Calculated properties

CeWO4Cl (Pc)
functional: MS2
net spin moment: 0.14 μB per atom

CsCl-type cesium bromide (Pm-3m)
functional: LAK
longitudinal elastic wave velocity: 2.73 km/s
shear-wave speed: 1.52 km/s
characteristic Debye temperature Θ: 147 K
experiment: longitudinal speed of sound 2.491 km/s (CsCl type, single crystal, 286 K, Hill average of single-crystal constants, ultrasonic pulse), transverse speed of sound 1.413 km/s (CsCl type, single crystal, 286 K, Hill average of single-crystal constants, ultrasonic pulse), Debye temperature 130 K (CsCl type, calorimetric)

antiferroelectric orthorhombic sodium niobate (Pbcm), with r2SCAN cell and atomic positions
functional: HISS
calculated smallest direct band-gap energy E_g,dir: 4.60 eV
experiment: smallest direct gap 4.45 eV (295 K, spectroscopic ellipsometry)

wurtzite copper hydride
functional: revPBE
C33: 143 GPa
C44: 33.2 GPa
C66: 31.6 GPa

tetragonal lithium gadolinium fluoride (I41/a)
functional: PBE
static ε_r: 9.0

trigonal Cs3Bi2I6Cl3 (P-3m1)
functional: HSEsol
cell length a: 8.206 angstrom
unit-cell parameter c: 9.930 angstrom
experiment: a = 8.244, c = 10.034 Å (trigonal layered <111> halide perovskite, 300 K, synchrotron powder XRD refinement)

perovskite potassium magnesium fluoride
functional: LDA
aggregate shear modulus: 53.7 GPa
polycrystalline elastic modulus E: 133 GPa
Poisson coefficient ν in the isotropic approximation: 0.242
C11: 167 GPa
C12: 45.8 GPa
C13: 45.8 GPa
experiment: shear modulus 48.86 GPa (perovskite, single crystal, 298 K, Hill average of single-crystal constants, ultrasonic pulse), Poisson's ratio 0.233 (perovskite, single crystal, 293 K, Hill average of single-crystal constants, ultrasonic pulse), C11 138.5 GPa (298 K, ultrasonic pulse superposition), C12 44.1 GPa (298 K, ultrasonic pulse superposition)

Fe2MnGa (Fm-3m)
functional: RPBE
cell length a: 5.736 angstrom

perovskite rubidium manganese fluoride (Pm-3m)
functional: PBEsol+U
remark: on the crystal relaxed again in that
static ε_r: 8.9
experiment: static permittivity 7.1 (single crystal, infrared reflectivity at room temperature)

sulvanite Cu3VS4
functional: r2SCANh
highest Γ-point phonon frequency including LO-TO splitting: 471 cm-1

niobium tin carbide MAX phase (P63/mmc)
functional: revPBE+D3
bulk modulus B_0: 185 GPa
experiment: bulk modulus 180 GPa (211 MAX phase, hexagonal, powder, 300 K, high-pressure synchrotron XRD in DAC)

B2 YMg
functional: LAK
cell volume per atom: 28.4 Å3/atom
experiment: volume 27.37 Å³/atom (diffraction)

B11 TiAg (P4/nmm)
functional: rev-vdW-DF2
cell volume per atom: 17.0 Å3/atom
experiment: TiAg (P4/mmm): volume 17.17 Å³/atom (diffraction)

A15 Nb3Ge (Pm-3n)
functional: PBE+D3
ΔE_f: -0.33 eV/atom

monoclinic chromium(II) sulfide (C2/c)
functional: vdW-DF3-opt2
Cr spin moment: 2.31 μ_B
experiment: ordered moment 3.4 μB (for Cr, 77 K)

tetragonal Mn3Ta2O8 (I41/a)
functional: RPBE
Mn spin moment: 4.14 μ_B